Computed values

Crystal; Symmetry; System; Functional; Remark; Result; experiment
LaFeO₃ (lanthanum ferrite); R3̄c; at 12 GPa; PBE; -; magnetic moment per atom 0.53 Bohr magnetons per atom; LaFeO3 (orthorhombic perovskite, Pnma) at ambient pressure: saturation moment per atom = 0.0088 μB (single crystal, in a saturating field, weak ferromagnetic moment of canted antiferromagnet)
YScTa2O8; P2; -; r²SCAN; -; "lattice parameter along the a axis 4.973 Å; b lattice parameter 5.685 Å; lattice parameter c 5.201 Å; D_calc 7.054 g/cc; ⟨d_NN⟩ 1.968 Å; conventional unit cell angle β 93.24 deg"; -
bromellite (beryllium oxide); -; +1.5% uniaxial strain along [0001]; PBEsol; without LO-TO splitting; top zone-centre optical mode 865 cm-1; unstrained BeO (bromellite, P63mc): highest zone-centre phonon = 1097 cm⁻¹ (Raman)
Sn2Ge3Te5; Cm; +0.8% biaxial strain in the (001) plane; PBE; -; "first-shell Ge bond distance (max.) 3.374 Å; strain along the (001) plane normal -0.724 %"; -
Pt₂GeSi; Pmc2₁; -; MACE-MPA-0 (machine-learned potential); without LO-TO splitting; top zone-centre optical mode 358 cm-1; -
InBiPBr; -; free-standing 2D crystal, +4% biaxial strain in its plane; HSE06; doubtful: the gap is so narrow that the bands may be crossed or inverted; computed minimum direct band gap 0.097 eV; -
H₂NiO₂; P3̄m1; -; PBE+D2; doubtful: it includes the strain energy of another functional's geometry; enthalpy of formation -0.86 eV/atom; formation enthalpy = -128.6 kcal/mol, or -1.115 eV/atom (C6 type, 298 K)
Sn₃SiS₈; P3̄m1; on the lattice of Sn3SiSe8; HSE06; -; computed minimum direct band gap 1.448 eV; -
NiFe; R3̄m; -; MS2; -; volume 10.9 Å^3/atom; NiFe (P4/mmm): volume = 11.49 Å³/atom (diffraction)
SnGeSb₈Se₁₄; P2/m; -; LDA; -; enthalpy of formation -0.25 eV/atom; -
Zr₄Ta₄SiCN₄; C222; -; r²SCAN; -; average DOS within approximately ±0.4 eV of the Fermi level 0.387 states/eV per atom; -
Mn₂Hg₂S₃Se; R3m; -; MACE-MPA-0 (machine-learned potential); not the ground state; bulk modulus B 43 GPa; -
YAl₅N₆; P3̄m1; -; rev-vdW-DF2; -; computed minimum direct band gap 1.259 eV; -
SnO2; Fd-3m; -; PBE; -; effective mass of electrons 0.26 m_0; SnO2 (P42/mnm): electron mass = 0.3 m_e (density-of-states)
GeSi₂O₆; C222; +1.2% biaxial strain in the (100) plane; PBEsol; -; computed E_g 4.46 eV; -
Al₂CaS₄; Fd3̄m; -; PET-OMAD-S+D3(BJ) (machine-learned potential); -; lowest zone-center optical phonon frequency (negative if imaginary) 119.5 cm-1; -
cubic barium titanate; -; -; PBEsol; -; volume 12.7 Å^3/atom; volume = 12.89 Å³/atom (diffraction)
wurtzite aluminum antimonide; -; -; MS2; -; hole effective mass m_h* harmonically averaged over directions 0.260 m_0; AlSb (F-43m): hole mass = 0.39 m_e
4H-Cu; P63/mmc; -; GFN1-xTB (tight binding); -; volume 14.0 Å^3/atom; Cu (Fm-3m): volume = 11.50 Å³/atom (diffraction)
C15 yttrium dialuminide; -; -; r²SCAN+SOC; -; average DOS within approximately ±0.2 eV of the Fermi level 0.576 states/eV per atom; -
rhombohedral bismuth ferrite; R3c; -2.25% biaxial strain in the (0001) plane; SCAN; -; largest local spin magnetic moment μ_spin 3.947 Bohr magnetons; unstrained BiFeO3 (R3c): ordered moment = 3.75 μB (for Fe)
GeSb₂Te₄ (GST124); -; free-standing 2D crystal, +2% uniaxial strain along a shortest lattice vector, other dimensions held; PBE; -; "⟨d_NN⟩ 3.008 Å; vertical height h between the lowest and highest atoms 10.78 Å; distance from germanium to the closest atom in its first coordination shell 3.012 Å; first-shell Ge bond distance (max.) 3.027 Å"; -
GeSiO₄; I4̄; +2% uniaxial strain along [001], other dimensions held; PBEsol; -; "energy relative to the unstrained structure 0.891 meV per atom; uniaxial tensile stress (negative in compression) 1.322 GPa"; -
W2SSe3; C2/m; +4.5% shear strain between [010] and [100]; r²SCAN+D3(BJ); -; "⟨d_NN⟩ 2.465 Å; distance from tungsten to the closest atom in its first coordination shell 2.404 Å; first-shell W bond distance (max.) 2.538 Å"; -
Co (cobalt); Fm3̄m; +1.5% uniaxial strain along [111]; LDA; -; "average DOS within approximately ±0.2 eV of the Fermi level 1.274 states/eV per atom; mean magnitude of the group velocity on the Fermi surface 3.441 10⁵ m/s; spin polarization near the Fermi level -52.06 %; largest local spin magnetic moment μ_spin 1.497 Bohr magnetons; energy relative to the unstrained structure 3.280 meV per atom; uniaxial tensile stress (negative in compression) 6.392 GPa"; Co (cubic close-packed (fcc), nanocrystalline, Fm-3m): ordered moment = 1.8 μB (film, 21.6 nm, for Co, 300 K, SQUID magnetometry)
CaBiI; Fmmm; at 2 GPa; PBEsol; -; average DOS within approximately ±0.2 eV of the Fermi level 0.246 states/eV per atom; -
AlN (aluminum nitride); Fm3̄m; -; HSE06@PBE; -; computed minimum direct band gap 7.068 eV; AlN (F-43m): smallest direct gap = 5.93 eV (film, spectroscopic ellipsometry)
Ba₂SrTi₃O₉; Pmm2; -; MACE-MPA-0 (machine-learned potential); -; volume 13.0 Å^3/atom; -
Gd₂InSbO₇; Imma; -; PBE+U; -; enthalpy of formation -2.91 eV/atom; -
rock-salt zirconium nitride; -; -; r²SCAN; -; "average DOS within approximately ±0.2 eV of the Fermi level 0.317 states/eV per atom; mean magnitude of the group velocity on the Fermi surface 10.62 10⁵ m/s"; -
YAl₂BN₄; Cm; at 6 GPa; MACE-MPA-0 (machine-learned potential); -; volume 9.7 Å^3/atom; -
orthorhombic barium iodide; -; -; PBE0@PBE; -; computed minimum direct band gap 5.210 eV; -